{"compound": "Co6Fe3GeSi2", "space_group": "P-3m1", "method": "DFT (PBEsol)", "V/N [Å³ per atom]": 11}
{"compound": "CoAl", "space_group": "R-3m", "method": "DFT (PBE)", "D(E) averaged from about 0.2 eV below to about 0.2 eV above EF [states/eV per atom]": 0.869, "Fermi velocity averaged over the Fermi surface [10⁵ m/s]": 3.532, "degree of spin polarisation around EF [%]": -30.53, "maximum site-projected spin moment [μB]": 0.686}
{"compound": "SnHfGeSi3N8", "space_group": "Pm", "system": "under 6 GPa pressure", "method": "WC", "remark": "doubtful", "directional harmonic mean hole mass ⟨1/mh*⟩⁻¹ [m₀]": 1.421}
{"compound": "FePt3", "space_group": "P4/mmm", "method": "DFT-LDA", "D(E) averaged from about 0.4 eV below to about 0.4 eV above EF [states/eV per atom]": 1.050, "maximum site-projected spin moment [μB]": 3.227, "observed": "FePt3 (Pm-3m): ordered moment = 3.3 μB (for Fe, neutron diffraction)"}
{"compound": "GaInO3", "space_group": "R3c", "method": "DFT (PBE)", "V/N [Å³ per atom]": 12, "observed": "GaInO3 (P63/mmc): volume = 11.42 Å³/atom (diffraction)"}
{"compound": "SnZrS2Se2", "system": "atomically thin sheet, -1% equibiaxial in-plane strain", "method": "DFT (PBEsol)", "average nearest-neighbour interatomic distance [angstrom]": 2.600, "vertical height h between the lowest and highest atoms [angstrom]": 3.268, "d_min(S–first shell) [angstrom]": 2.543, "maximum first-shell S–neighbour separation r_max [angstrom]": 2.634}
{"compound": "WSe3", "space_group": "Pm-3m", "method": "DFT (r2SCAN)", "D(E) averaged from about 0.2 eV below to about 0.2 eV above EF [states/eV per atom]": 0.700}
{"compound": "Fe2PtNi", "space_group": "Cmmm", "method": "DFT (PBEsol)", "net magnetic moment μ [Bohr magnetons per atom]": 1.6}
{"compound": "Sn2CdBa", "space_group": "Amm2", "method": "PET-MAD-S 1.6 (machine-learned potential)", "remark": "without LO-TO splitting", "top zone-centre optical mode [cm⁻¹]": 160}
{"compound": "ordered W0.5Mo0.5Se2", "system": "atomically thin sheet, -1% equibiaxial in-plane strain", "method": "hybrid DFT (HSE06)", "conduction band minimum below the vacuum level [eV]": 3.5}
{"compound": "Te2V2O9", "space_group": "Fdd2", "system": "biaxially strained by +1% in the (001) plane", "method": "DFT (PBE)", "cell length a [angstrom]": 7.053, "cell length b [angstrom]": 29.34, "lattice parameter c [angstrom]": 7.191, "crystal density [g/cm³]": 4.474, "average nearest-neighbour interatomic distance [angstrom]": 1.790, "d_min(V–first shell) [angstrom]": 1.622, "observed": "Te2V2O9 (Fdd2): a = 6.794, b = 28.01, c = 7.218 Å (diffraction, on the paper's own axes)"}
{"compound": "ordered Ba0.5Sr0.5ZrO3", "space_group": "Pmm2", "system": "uniaxially strained by +2.4% along [001]", "method": "MACE-MPA-0 (machine-learned potential)", "energy relative to the unstrained structure [meV/atom]": 4.092, "uniaxial stress (+ tensile, − compressive) [GPa]": 3.155}
{"compound": "BAlN2", "space_group": "P-4m2", "system": "biaxially strained by -0.5% in the (001) plane", "method": "PBE+D3(BJ)", "conduction-band effective mass [m₀]": 0.42}
{"compound": "In3AlP4", "space_group": "P-43m", "system": "+2.4% biaxial strain in the (001) plane, other dimensions held", "method": "PBE0@PBE", "calculated energy gap [eV]": 2.1, "observed": "In3AlP4 (alloy, P63mc): band gap = 2.05 eV (nanostructure, 300 K, cathodoluminescence)"}
{"compound": "WTaAs2", "space_group": "Pmm2", "system": "biaxially strained by -3.6% in the (100) plane", "method": "DFT (PBEsol)", "D(E) averaged from about 0.2 eV below to about 0.2 eV above EF [states/eV per atom]": 0.386, "Fermi velocity averaged over the Fermi surface [10⁵ m/s]": 4.334, "energy relative to the unstrained structure [meV/atom]": 52.20, "average in-plane normal stress (+ tensile, − compressive) [GPa]": -13.89}
{"compound": "ordered Hf0.5Zr0.5O2", "space_group": "P-4m2", "system": "under 4 GPa pressure", "method": "HSE06@PBE", "calculated energy gap [eV]": 6.3}
{"compound": "ZrSi2O6", "space_group": "C222", "method": "mBJ", "conduction-band effective mass [m₀]": 4.87}
{"compound": "GeSi2O6", "space_group": "C2", "method": "PBE0@PBE", "calculated energy gap [eV]": 7.3}
{"compound": "ordered Sn0.0625Ge0.3125Si0.625", "space_group": "P1", "system": "uniaxially strained by -1.2% along [010]", "method": "DFT (PBEsol)", "V/N [Å³ per atom]": 22}
{"compound": "Hf4AlN3", "space_group": "P63/mmc", "method": "PET-MAD-S 1.6 (machine-learned potential)", "compression modulus [GPa]": 179}
{"compound": "ordered Cd0.5Zn0.5Se0.5Te0.5", "space_group": "P3m1", "system": "uniaxially strained by -4.5% along [1-100]", "method": "RPBE", "calculated energy gap [eV]": 0.6}
{"compound": "TiNb3C2", "space_group": "Cm", "method": "DFT (PBEsol)", "V/N [Å³ per atom]": 13}
{"compound": "ordered CuIn0.5Ga0.5O2", "space_group": "C2/m", "system": "uniaxially strained by -2% along [001]", "method": "DFT-LDA", "conduction-band effective mass [m₀]": 0.46}
{"compound": "WHfSe5", "space_group": "Pmn2_1", "system": "under 2.5 GPa pressure", "method": "DFT (PBE)", "cell length a [angstrom]": 4.861, "cell length b [angstrom]": 5.066, "lattice parameter c [angstrom]": 16.68, "crystal density [g/cm³]": 6.122, "average nearest-neighbour interatomic distance [angstrom]": 2.436, "average first-shell bond length around the Se site [angstrom]": 2.519}
{"compound": "PdCo3", "space_group": "P-6m2", "method": "PET-OMat-S (machine-learned potential)", "remark": "without LO-TO splitting", "top zone-centre optical mode [cm⁻¹]": 279}
{"compound": "W3Ge2Si4", "space_group": "C2/m", "system": "+3% shear strain between [001] and [010]", "method": "DFT (PBEsol)", "D(E) averaged from about 0.2 eV below to about 0.2 eV above EF [states/eV per atom]": 0.139, "energy relative to the unstrained structure [meV/atom]": 7.083, "shear stress component [GPa]": 5.383}
{"compound": "ordered W0.5Mo0.5Te2", "system": "atomically thin sheet, +0.8% equibiaxial in-plane strain", "method": "Stillinger-Weber (force field)", "energy relative to the unstrained structure [meV/atom]": 1.510, "average in-plane stress (tensile positive) [N/m]": 0.810}
{"compound": "GeSe", "system": "atomically thin sheet", "method": "r2SCAN+rVV10", "conduction-band effective mass [m₀]": 0.18}
{"compound": "NbVO4", "space_group": "P-4m2", "method": "SCAN", "maximum site-projected spin moment [μB]": 1.844}
{"compound": "ordered SrHf0.5Ti0.5O3", "space_group": "P4/mmm", "method": "DFT (PBEsol)", "cell length a [angstrom]": 5.654, "lattice parameter c [angstrom]": 4.033, "crystal density [g/cm³]": 6.410, "average nearest-neighbour interatomic distance [angstrom]": 2.141, "d_min(Sr–first shell) [angstrom]": 2.827, "maximum first-shell Sr–neighbour separation r_max [angstrom]": 2.840}
{"compound": "Ca6BiPbN2", "space_group": "Fm-3m", "method": "DFT (r2SCAN)", "ΔHf [eV per atom]": -1.1}
{"compound": "Al3Se2S", "system": "sheet", "method": "HSE06@PBE", "conduction band minimum below the vacuum level [eV]": 3.7}